Task: estimate the r2SCAN+rVV10 result for Ba₂GeTe (Cmcm).
Answer: average volume per atom 38.5 Å³/atom

Task: estimate the r2SCAN+U result for Ni₃Y₄PbO₁₄ (R3̄m).
Answer: average volume per atom 11.5 Å³/atom

Task: estimate the DFT-r2SCAN result for Ta₃CeS₆ (P6̄2m).
Answer: average volume per atom 20.7 Å³/atom

Q: What does DFT-HSE06 give for K₆NaGeVO₈ (P1̄)?
A: The average volume per atom is 17.8 Å³/atom.

Task: estimate the DFT-r2SCAN result for NbTiYO₆ (P2₁/c).
Answer: average volume per atom 11.7 Å³/atom

Q: What does DFT-r2SCAN give for Ho4NiGa12 (Im-3m)?
A: The average volume per atom is 17.9 Å³/atom.

Task: estimate the DFT-r2SCAN result for BeZrC (P6₃/mmc).
Answer: average volume per atom 10.4 Å³/atom

Task: estimate the rev-vdW-DF2 result for TiNF (Pmmn).
Answer: average volume per atom 11.7 Å³/atom

Task: estimate the DFT-r2SCAN result for CdZn2WN4 (Pmn21).
Answer: average volume per atom 13.1 Å³/atom

Task: estimate the DFT-r2SCAN result for Al₄GaAs₅ (I4̄).
Answer: average volume per atom 22.9 Å³/atom

Task: estimate the r2SCAN+rVV10 result for MgSb₂ (I4₁22).
Answer: average volume per atom 30.7 Å³/atom

Task: estimate the DFT-r2SCAN result for Se₈S (P1).
Answer: average volume per atom 29.1 Å³/atom

Q: What does DFT-r2SCAN give for ZrB₂ (Cmmm)?
A: The average volume per atom is 10.3 Å³/atom.
Measurements on ZrB2 (P6/mmm) find a volume of 10.18 Å³/atom (diffraction).

Q: What does DFT-r2SCAN give for Al₂MoNb₄Ti (P4̄m2)?
A: The average volume per atom is 16.9 Å³/atom.

Task: estimate the DFT-r2SCAN result for Sr₃Ge₂O₇ (I4/mmm).
Answer: average volume per atom 12.1 Å³/atom

Task: estimate the DFT-r2SCAN result for A-type Nd₂O₃.
Answer: average volume per atom 15.5 Å³/atom
In experiments on Nd2O3 (P321), the volume is 15.35 Å³/atom (diffraction).

Task: estimate the DFT-r2SCAN result for ZnTcTi₃ (I4mm).
Answer: average volume per atom 15.6 Å³/atom

Task: estimate the DFT-r2SCAN result for CdHgTe₂ (I4̄2d).
Answer: average volume per atom 35.4 Å³/atom

Task: estimate the DFT-r2SCAN result for LaBi3Ge3Se3S9 (R3c).
Answer: average volume per atom 24.8 Å³/atom

Q: What does DFT-r2SCAN give for Si₂C (P2₁)?
A: The average volume per atom is 13.2 Å³/atom.

Task: estimate the DFT-r2SCAN result for AlNb₆Ta (I4/mmm).
Answer: average volume per atom 17.8 Å³/atom

Task: estimate the DFT-r2SCAN result for Zr₃Sc₅LiN₉ (Fmm2).
Answer: average volume per atom 11.5 Å³/atom

Task: estimate the DFT-r2SCAN result for Ti₂GdLiO₆ (Cmc2₁).
Answer: average volume per atom 11.3 Å³/atom

Q: What does DFT-r2SCAN give for GaIrSi (Aea2)?
A: The average volume per atom is 15.0 Å³/atom.